DFT results

AM05 predicts that In3GaAl2N6 [P3m1] (ε_biax = -1.2% in the (0001) plane) has a cell volume per atom of 12.9 Å³/atom.
DFT-PBEsol predicts that Ba4LiZn [P4/mmm] has an elastic modulus C33 of 18.76 GPa, an elastic modulus C44 of 10.02 GPa, a direction-averaged Drude plasma frequency of 2.581 eV, a Drude plasma frequency for light polarized in the basal plane of 2.927 eV, a Drude plasma frequency for light polarized along c of 1.687 eV and a direction-averaged resistivity scaling figure of merit (ρ0λ) of 25.23 10⁻¹⁶ Ω m².
DFT-HSE06 gives RbBa2TaO5 [Immm] a cell volume per atom of 17.8 Å³/atom.
DFT (LDA) gives Hf2InC [R3m] (remark: doubtful: it includes the strain energy of another functional's geometry) a ΔE relative to P63/mmc of 26.57 meV atom⁻¹.
optB88-vdW gives ScZrN2 [P4/mmm] (-1.5% [110] uniaxial strain) (remark: without LO-TO splitting) a highest-frequency Γ mode without LO–TO splitting of 535 1/cm.
DFT-PBEsol gives PdCu4 [I4/m] an average DOS within approximately ±0.2 eV of the Fermi level of 0.325 states/eV per atom, a Voigt–Reuss–Hill shear modulus of 53.71 GPa, a VRH-averaged elastic modulus E of 146.2 GPa, an elastic modulus C11 of 234.8 GPa, an elastic modulus C12 of 135.9 GPa and an elastic modulus C13 of 156.7 GPa.
DSH+SOC gives La3LuO6 [P3m1] (+2.4% [0001] uniaxial strain) a theoretical smallest direct gap of 6.639 eV.
DSH predicts that CdCN2 [R-3m] (sheared by +3.6% between the [11-20] and [1-100] axes) has a theoretical smallest direct gap of 4.508 eV.
MS-PBEl gives SnZr3STe7 [P3m1] a theoretical VBM–CBM gap of 0.00 eV.
PET-OMAD-S (machine-learned potential) predicts that MgSnPAs [I212121] (remark: without LO-TO splitting) has a highest-frequency Γ mode without LO–TO splitting of 335 1/cm.
As measured, GeS2 (I-42d) has a volume of 22.88 Å³/atom (diffraction). GAM gives tetragonal GeS2 [I-42d] a cell volume per atom of 25.3 Å³/atom.
DFT-r2SCAN predicts that ordered In0.5Al0.5As0.75Sb0.25 [Pmm2] has a CBM effective mass of 0.08 mₑ.
DFT-r2SCAN predicts that ordered ZnSe0.5Te0.5 [R-3m] (in the unit cell of Sn2SeTe) (remark: doubtful: a control may not isolate what it is meant to, or may not be quite as described) has a lowest optical-branch frequency at the BZ center (negative for an imaginary mode) of -86.06 1/cm.
DFT-PBEsol gives ordered Mg0.2Zn0.8Se0.6Te0.4 [Cm] (ε_biax = +1% in the (001) plane) a cell volume per atom of 25.5 Å³/atom.
PET-OMat-S (machine-learned potential) predicts that Nb4Pt [R-3m] has a cell volume per atom of 17.7 Å³/atom.
DFT (LDA) gives Co2Ir [P-6m2] (remark: not the ground state) an average DOS within approximately ±0.2 eV of the Fermi level of 1.380 states/eV per atom, a DOS spin polarization near EF of 8.76 % and a maximum site-projected spin moment of 1.590 Bohr magnetons.
r2SCAN+SOC gives Zr2C [Fd-3m] (on the lattice of Ti2C) an average DOS within approximately ±0.4 eV of the Fermi level of 0.524 states/eV per atom.
DFT-PBEsol predicts that Pb2IrRhN2 [Pmmm] has a cell volume per atom of 18.3 Å³/atom.
BLYP gives SrNiCuZn [R3m] (remark: without LO-TO splitting) a highest-frequency Γ mode without LO–TO splitting of 233 1/cm.
DFT-r2SCAN gives BeMgZn2S4 [P-42m] (ε_biax = -1.5% in the (100) plane) a static εr of 7.8.
GFN1-xTB (tight binding) gives TaSi3C4 [R3m] a cell volume per atom of 11.9 Å³/atom.
DFT-PBEsol predicts that Ta2Nb2CN [P-3m1] has an elastic modulus C33 of 460.6 GPa, an elastic modulus C44 of 113.6 GPa, a direction-averaged Drude plasma frequency of 4.968 eV, a Drude plasma frequency for light polarized in the basal plane of 4.753 eV, a Drude plasma frequency for light polarized along c of 5.371 eV and a direction-averaged resistivity scaling figure of merit (ρ0λ) of 11.55 10⁻¹⁶ Ω m².
MACE-MPA-0 (machine-learned potential) predicts that Rh2PtNiAl4 [R-3m] (sheared by +1.5% between the [1-100] and [0001] axes) (remark: without LO-TO splitting) has a highest-frequency Γ mode without LO–TO splitting of 314 1/cm.
DFT-r2SCAN gives LaCoH6 [R-3m] (ε_biax = -0.5% in the (0001) plane) a cell volume per atom of 8.4 Å³/atom.